{"formula": "CoCuSb2", "sg": "P-3m1", "xc": "r2SCAN", "calculated energy gap [eV]": 0.00}
{"formula": "Sr7Mg16CdP16", "sg": "P-3m1, trigonal", "xc": "PBEsol", "calculated energy gap [eV]": 0.87}
{"formula": "Mg4In2N", "sg": "I41/amd, tetragonal", "xc": "HSE06", "calculated energy gap [eV]": 0.00}
{"formula": "boron nitride", "sg": "P63/mmc, hexagonal", "xc": "HSE06", "calculated energy gap [eV]": 4.76, "measured": "band gap 6.4 eV (hexagonal, approximate)"}
{"formula": "Sr3Cu2Sc2O5S2", "sg": "I4/mmm", "xc": "PBE0", "calculated energy gap [eV]": 3.76, "measured": "band gap 3.14 eV (undoped)"}
{"formula": "hafnium(IV) oxide", "sg": "Pbcn, orthorhombic", "xc": "DD-r2SCANH with spin-orbit coupling", "calculated energy gap [eV]": 7.37, "measured": "HfO2 (phase not stated): band gap 6.0 eV (gate oxide)"}
{"formula": "BaLaAgSe3", "sg": "Cmcm", "xc": "DD-RSH-CAM with spin-orbit coupling", "calculated energy gap [eV]": 2.42}
{"formula": "Sr5Sn2P6", "sg": "Pbam, orthorhombic", "xc": "r2SCAN", "calculated energy gap [eV]": 0.67}
{"formula": "HoAsSe", "sg": "Pnma, orthorhombic", "xc": "HSE06", "remark": "4f levels left out", "calculated energy gap [eV]": 0.00}
{"formula": "Ba15VP48", "sg": "P1", "xc": "r2SCAN+rVV10", "calculated energy gap [eV]": 1.15}
{"formula": "EuPb", "sg": "P4/mmm, tetragonal", "xc": "r2SCAN", "calculated energy gap [eV]": 0.00}
{"formula": "HfTi4N4", "sg": "I4/m", "xc": "r2SCAN", "calculated energy gap [eV]": 0.00}
{"formula": "LaCO", "sg": "C2/m", "xc": "r2SCAN+rVV10", "calculated energy gap [eV]": 3.29}
{"formula": "LaY7Ta24N48", "sg": "Cm", "xc": "r2SCANh", "calculated energy gap [eV]": 1.42}
{"formula": "CsLaCdS3", "sg": "Cmcm, orthorhombic", "xc": "an optimally tuned hybrid with spin-orbit coupling", "calculated energy gap [eV]": 4.37}
{"formula": "Sr2Ta2O7", "sg": "Fd-3m", "xc": "r2SCAN", "calculated energy gap [eV]": 2.07, "measured": "Sr2Ta2O7 (Cmcm): band gap 4.6 eV (powder)"}
{"formula": "Ge2Sb2Se5", "sg": "P-3m1, trigonal", "xc": "HSE06", "calculated energy gap [eV]": 0.51}
{"formula": "NaBiSe2", "sg": "R-3m", "xc": "HSE06", "calculated energy gap [eV]": 1.70}
{"formula": "Cu2CdSnTe2Se2", "sg": "C2", "xc": "HSE06", "calculated energy gap [eV]": 0.69}
{"formula": "Cs2NaGdI6", "sg": "Fm-3m, cubic", "xc": "HSE06", "calculated energy gap [eV]": 3.98}
{"formula": "NdZn3As3", "sg": "Ama2, orthorhombic", "xc": "r2SCAN", "remark": "4f levels left out", "calculated energy gap [eV]": 0.27}
{"formula": "Sc16W15N48Te", "sg": "R3, rhombohedral", "xc": "r2SCANh", "calculated energy gap [eV]": 2.40}
{"formula": "ThOs2SiC", "sg": "Cmcm, orthorhombic", "xc": "r2SCAN", "calculated energy gap [eV]": 0.00}
{"formula": "MgMoO4", "sg": "P-1", "xc": "HSE06", "calculated energy gap [eV]": 4.16, "measured": "MgMoO4 (C2/m): band gap 4.97 eV (single crystal, optical absorption edge)"}
{"formula": "LuAl3C3", "sg": "P63/mmc", "xc": "G0W0 with spin-orbit coupling", "calculated energy gap [eV]": 0.75}
{"formula": "Sc5GeTe4", "sg": "R-3m, rhombohedral", "xc": "r2SCAN+rVV10", "calculated energy gap [eV]": 0.00}
{"formula": "SnGe7Te8", "sg": "R3m, rhombohedral", "xc": "r2SCAN+rVV10", "calculated energy gap [eV]": 0.37}
{"formula": "Mg2CdZn2Te5", "sg": "C2, monoclinic", "xc": "G0W0 with spin-orbit coupling", "calculated energy gap [eV]": 2.68}
{"formula": "SrLaInO4", "sg": "Pca21", "xc": "HSE06", "calculated energy gap [eV]": 4.31}
{"formula": "HgIn2Se3", "sg": "P3m1, trigonal", "xc": "HSE06", "calculated energy gap [eV]": 0.00}
{"formula": "magnesium disulfate", "sg": "P-1, triclinic", "xc": "evGW0", "calculated energy gap [eV]": 10.62}
{"formula": "Tl3TaTe4", "sg": "I-43m, cubic", "xc": "HSE06 with spin-orbit coupling", "calculated energy gap [eV]": 1.63}